- LiBO2 (P21/c), at 6 GPa: DFT-PBEsol (remark: doubtful) electron effective mass 1.78 m_e
- rhombohedral Al1 As1 Ga1 P1 (R3m): DFT-PBEsol electron effective mass 0.12 m_e
- trigonal Bi2 Ca1 Mg2 (P-3m1), +3% uniaxial deformation along [0001]: DFT-r2SCAN electron effective mass 0.07 m_e
- cubic antiperovskite Na3OCl, -2% isotropic strain within the (111) plane: TASK electron effective mass 0.46 m_e
- Li2ZrWO6 (R3): DFT-PBE (remark: doubtful) electron effective mass 1.34 m_e
- monoclinic Ge2 N4 Si1 (Pm), +1% uniaxial deformation along [010]: PBE+D3(BJ) electron effective mass 0.34 m_e
- CdSnMgO3 (Pmm2), at 12 GPa: DFT-r2SCAN electron effective mass 0.21 m_e
- Al2ZrO5 (Cmcm): DFT-PBEsol electron effective mass 1.49 m_e
- orthorhombic silver(III) oxide (Ag2O3) (Fdd2), +0.8% uniaxial deformation along [001]: DFT-PBE electron effective mass 1.03 m_e
- orthorhombic Hf3 O8 Zr1 (Cmmm), at 15 GPa: DFT-r2SCAN (remark: doubtful) electron effective mass 0.92 m_e
- GaPSe4 (I-4): DFT-PBE electron effective mass 0.80 m_e
- anti-K2NiF4-type Sr4Sb2O: DFT-PBEsol electron effective mass 0.22 m_e
- rhombohedral Ga6 In1 N7 (R-3m): DFT-PBEsol electron effective mass 0.22 m_e
- orthorhombic O8 Si2 Sn1 Zr1 (Immm): DFT-PBEsol electron effective mass 0.36 m_e
- monoclinic As2 Fe1 Pd1 Se2 (P21): DFT-PBEsol (remark: doubtful: the gap is so narrow that the bands may be inverted) electron effective mass 0.30 m_e
- W3MoSe5Te3 (P3m1): DFT (LDA) (remark: doubtful) electron effective mass 0.41 m_e
- trigonal Ge1 S7 Sb3 Sc1 (P3m1): optB86b-vdW electron effective mass 0.26 m_e
- SnZnTe2, sheet: GLLB-SC electron effective mass 0.34 m_e
- orthorhombic Cd2 Mg1 S2 Se1 (Imm2): TASK electron effective mass 0.25 m_e
- orthorhombic Al1 B7 P8 (Pmm2): rev-vdW-DF2 (remark: doubtful: the gap is so narrow that the bands may be inverted) electron effective mass 0.31 m_e
- rhombohedral La4 O9 Y2 (R3), +1% equibiaxial strain in (0001), other strain components zero: DFT-PBEsol electron effective mass 1.09 m_e
- MgZnAsF (P3m1): PBE+D3(BJ)-ATM electron effective mass 0.22 m_e
- trigonal Al3 In2 N6 Sc1 (P3m1): DFT-r2SCAN electron effective mass 0.27 m_e
- monoclinic O8 Si1 Ti3 (P2/m), -1.2% isotropic strain within the (001) plane: DFT-PBEsol (remark: doubtful) electron effective mass 0.96 m_e
- TiZrO4 (Cmmm), on the lattice of HfZrO4: PW91 (remark: doubtful) electron effective mass 1.10 m_e
- Li2GaAlGe2 (R3m): mBJ (remark: doubtful) electron effective mass 0.06 m_e
- orthorhombic Ge2 Hf1 O8 Si1 (Pmmm): DFT-PBE electron effective mass 0.30 m_e
- WZ indium phosphide: DFT-PBE electron effective mass 0.04 m_e; vs experiment: InP (P63mc): electron mass = 0.078 m_e (nanostructure, along c, magneto-photoluminescence up to 29 T)
- orthorhombic hafnium silicate (HfSiO4) (Ima2), +0.5% uniaxial deformation along [100]: DFT-PBE electron effective mass 0.79 m_e
- tetragonal C2 Hf1 O8 Zr1 (I-4m2): DFT-PBE electron effective mass 1.70 m_e
- matlockite-type SrFCl (P4/nmm): GLLB-SC electron effective mass 0.58 m_e
- rhombohedral B4 N5 Sc1 (R3m), with the lattice vectors of AlB4N5: DFT-PBE (remark: doubtful) electron effective mass 3.10 m_e